Crystal  Symmetry  Method  Volume per atom [Å³ per atom]  experiment
Li$_2$CdCl$_4$ (lithium cadmium chloride)  R-3m, #166  r2SCAN+rVV10  22.9  -
Ti$_3$Ge (titanium germanide)  I-4, #82  DFT-PBEsol  16.3  -
intermetallic HoNiAl$_4$  Cmcm, #63  DFT (r2SCAN)  16.9  -
ThTi2O6  C2/m  DFT (r2SCAN)  12.9  volume = 12.86 Å³/atom (diffraction)
fluorite-type LaH2  Fm-3m  DFT-PBE  15.1  volume = 15.17 Å³/atom (diffraction)
Ba$_3$Rb$_6$P$_4$S$_{16}$  P-42m, #111  r2SCAN+rVV10  28.6  -
LuGd$_2$O$_4$I  Imm2, #44  BEEF-vdW  20.2  -
Rh3In5Sn2  Fmmm  DFT (r2SCAN)  20.8  -
intermetallic Sr$_2$Y$_2$RhPd$_3$  Pmm2, #25  DFT (r2SCAN)  24.4  -
Ba$_3$AlSnF$_5$ (barium aluminum tin fluoride)  R-3m, #166  DFT (r2SCAN)  22.6  -
zinc-blende magnesium selenide  F-43m, #216  r2SCAN+rVV10  26.1  -
intermetallic LaNiBi  P6$_3$/mmc, #194  DFT-PBE  25.3  -
In$_2$Ba$_3$O$_5$Cl$_2$  I4/mmm, #139  r2SCAN+rVV10  18.6  volume = 18.64 Å³/atom (diffraction)
VAlB (vanadium aluminum boride)  Cmcm, #63  DFT (r2SCAN)  10.8  -
GdSbO$_2$Br$_2$  P4mm, #99  r2SCAN+rVV10  19.6  -
KBaBe$_3$P$_3$ (potassium barium beryllium phosphide)  P4/nmm, #129  r2SCAN+rVV10  18.4  -